DFT results

Q: What does PBEsol give for Mg4SrEr (I-4m2)?
A: The net spin moment is 0.4 μB/atom.

Q: What does optB86b-vdW give for VWCo2Sb2 (P-4m2)?
A: The net spin moment is 0.5 μB/atom.

Task: estimate the HSE06 result for CdRhF6 (R-3) (at the lattice parameters of HgRhF6).
Answer: net spin moment 0.1 μB/atom

Q: What does r2SCAN+rVV10 give for RuPtCoNi5 (P4/mmm)?
A: The net spin moment is 1.0 μB/atom.

Q: What does LDA give for MnPtS4 (P-1)?
A: The net spin moment is 0.0 μB/atom.

Q: What does HSE06 give for Na2MoBr6 (R-3) (-4.5% strain along the [11-20] axis, no transverse cell relaxation)?
A: The net spin moment is 0.2 μB/atom.

Q: What does r²SCAN give for Cr3Cu2 (I4/mmm) (4 GPa) (remark: doubtful)?
A: The net spin moment is 0.7 μB/atom.

Q: What does PBEsol+SOC give for cerium oxyselenide (P-3m1)?
A: The net spin moment is 0.4 μB/atom.

Q: What does HSE06 give for Heusler Co2FeSi (-2.4% uniaxial strain parallel to [001])?
A: The net spin moment is 1.5 μB/atom.
When unstrained Co2FeSi (L2_1 Heusler, Fm-3m) is measured, the saturation moment per atom is 1.492 μB (5 K, SQUID magnetometry).

Q: What does rev-vdW-DF2+SOC give for VRuPt2 (P4/mmm)?
A: The net spin moment is 0.1 μB/atom.

Q: What does TM give for Fe5Al4Si (P4/mmm) (+1.5% equibiaxial strain in (110))?
A: The net spin moment is 0.3 μB/atom.

Q: What does r²SCAN give for SnFe2I6 (C2/m)?
A: The net spin moment is 0.9 μB/atom.

Task: estimate the LDA result for WMoNiAl (F-43m) (at the lattice parameters of TaMoNiAl).
Answer: net spin moment 0.0 μB/atom

Task: estimate the HSE06 result for NbMn4Pb (F-43m).
Answer: net spin moment 2.3 μB/atom

Q: What does PBEsol give for TiMnGa2 (P4/mmm)?
A: The net spin moment is 0.6 μB/atom.

Q: What does LDA give for half-Heusler ErPtBi?
A: The net spin moment is 0.9 μB/atom.

Q: What does AM05 give for Mg3Pt6CoNi2 (C2/m) (remark: doubtful)?
A: The net spin moment is 0.3 μB/atom.

Task: estimate the WC result for BaCuF4 (P4/mbm).
Answer: net spin moment 0.2 μB/atom

Task: estimate the rVV10 result for ordered MgVI0.5Br3.5 (Cm) (remark: not the ground state).
Answer: net spin moment 0.5 μB/atom

Q: What does rMS-RPBEl give for Sc2CoPd (P4/mmm)?
A: The net spin moment is 0.2 μB/atom.

Q: What does r2SCAN+rVV10 give for Sc3ZrTi2Co6 (Cmmm) (remark: doubtful)?
A: The net spin moment is 0.3 μB/atom.

Q: What does vdW-DF2 give for MnZn3Te4 (P-42m)?
A: The net spin moment is 0.0 μB/atom.

Q: What does r²SCAN give for V2Se5 (C2/c)?
A: The net spin moment is 0.6 μB/atom.

Q: What does optPBE-vdW give for BaCrNiAs2 (I-4m2) (16 GPa)?
A: The net spin moment is 0.4 μB/atom.